HSE06 predicts that ZnCd3Se4 (#121) has a computed lowest direct bandgap of 1.69 eV and a computed Eg (with SOC) of 1.55 eV. HSE06 predicts that Sr2GeO4 (Pna21) has a computed lowest direct bandgap of 5.47 eV. HSE06 predicts that BeCdS2 (#122) has a computed lowest direct bandgap of 3.53 eV. HSE06 gives HfMgN2 (#141) a computed lowest direct bandgap of 1.78 eV. HSE06 gives InGa2N3 (Cmc21) a computed lowest direct bandgap of 2.20 eV and a computed Eg (with SOC) of 2.20 eV. r²SCAN gives Cu7PS6 (#198) a computed lowest direct bandgap of 1.09 eV. HSE06 predicts that Tl9SbTe6 (I4) has a computed lowest direct bandgap of 0.94 eV and a computed Eg (with SOC) of 0.51 eV. HSE06 gives Ag3SmTe3 (#148) (remark: 4f levels left out) a computed lowest direct bandgap of 1.77 eV and a computed Eg (with SOC) of 1.45 eV. HSE06 gives AlGa3N4 (#8) a computed lowest direct bandgap of 3.71 eV. Measurements on AlGa3N4 (alloy, P63mc) find a band gap of 3.95 eV (film, 106 nm, 300 K, spectroscopic ellipsometry). HSE06 gives HfP2S6 (#43) a computed lowest direct bandgap of 3.38 eV and a computed Eg (with SOC) of 3.30 eV. HSE06 predicts that InGdBa2Se5 (#36) has a computed lowest direct bandgap of 2.04 eV and a computed Eg (with SOC) of 1.94 eV. When InGdBa2Se5 (Cmc21) is measured, the band gap is 2.24 eV (diffuse reflectance). HSE06 gives Ti2Sc2O7 (#12) a computed lowest direct bandgap of 3.81 eV.